According to r²SCAN, Rb$_2$Tl$_2$PbO$_6$ (C2/m) has a ΔE$_f$ of -1.12 eV per atom.
According to GGA-PBEsol, Re$_4$RuAl$_3$ (P4/mmm) has a G-modulus of 137 GPa and a Young modulus of 350 GPa.
At the r²SCAN level, YZnSn (P6$_3$/mmc) shows a compression modulus of 71 GPa.
According to r2SCAN+D4, Sb4As2Te3 (C2) has a V/N of 29.2 Å³/atom.
According to Boltzmann equation in PET-MAD, on a structure that the potential relaxed and DFT didn't, Ag$_2$AlBTe$_4$ (I-4) (temperature: 300) has a relative coherence contribution to the lattice thermal conductivity at 300 K (BTE, machine-learned potential) of 4.90 %, a Γ$_{4ph}$/Γ$_{total}$ of heat-carrying modes (300 K, BTE, ML potential) of 12.9 %, a thermal-conductivity-weighted median phonon mean free path at 300 K from the BTE with a machine-learning interatomic potential of 57.9 nm, a phonon thermal conductivity along a at 300 K from the BTE with MLIP force constants of 1.93 W m-1 K-1, a MLIP-BTE κ$_l$ ∥ b at 300 K of 1.93 W m-1 K-1 and a c-axis κ$_{lat}$ at 300 K from Boltzmann transport with a machine-learned force field of 1.79 W m-1 K-1.
According to Boltzmann equation in r2SCAN, PtSe (P4$_2$/mmc) (temperature: 300) has a r2SCAN direction-averaged lattice thermal conductivity κ$_L$ at 300 K of 37.9 W m-1 K-1, a smallest eigenvalue of the κ$_L$ tensor at 300 K (r2SCAN-BTE) of 34.51 W m-1 K-1, a max-to-min anisotropy ratio of the phonon thermal conductivity at 300 K from r²SCAN BTE calculations of 1.15, an average relative linewidth ⟨Γ/ω⟩ at 300 K from the r2SCAN phonon Boltzmann equation of 0.34 % and a proportion of κ$_L$ due to wave-like phonon tunnelling at 300 K (Boltzmann equation, r2SCAN) of 0.20 %.
At the r²SCAN level, NaPt$_2$Cd$_3$ (P6/mmm) shows a ΔE$_f$ of -0.28 eV per atom.
Experimentally, Y2O3 (Ia-3) has a thermal conductivity of 12.8 W/(m K) (295 K). At the Boltzmann equation in the hybrid HSE06 level, monoclinic yttria shows a ratio of coherences' conductivity κ$_C$ to total lattice thermal conductivity at 300 K (Boltzmann equation, HSE06) of 13.28 %, a max/min LTC anisotropy at 300 K (DFT-HSE06 + BTE) of 1.34, a κ$_L$ along the lowest-κ direction at 300 K (HSE06, BTE) of 3.93 W m-1 K-1, a mean relative phonon linewidth at 300 K (BTE, HSE06) of 3.70 % and an orientation-averaged phonon thermal conductivity at 300 K calculated with the HSE06 hybrid functional of 4.5 W m-1 K-1.
According to r2SCAN+rVV10, Tl2ZnSiTe4 (I-42m) has a magnetic moment of 0.00 Bohr magnetons per atom.
According to r²SCAN, the MnAg$_3$(103) surface (P4/mmm) has a work function of 4.28 eV.
At the r²SCAN level, TiSnF6 (P1) shows an ε$_{inf}$ of 2.94, a lowest zone-center optical phonon frequency of 29 cm⁻¹, a highest optical phonon frequency for q → 0 including the nonanalytic term of 722 cm⁻¹ and an average polar-mode frequency ⟨ω⟩ of 42 cm⁻¹.
According to r2SCAN+rVV10 with independent particles and HSE06's gap, at long wavelengths, Mg$_2$Zn$_3$O$_8$H$_8$Br$_6$ (P-1) has a Δn(ω→0) in the IPA of 1.363 and a static refractive index in the independent-particle approximation of 2.22.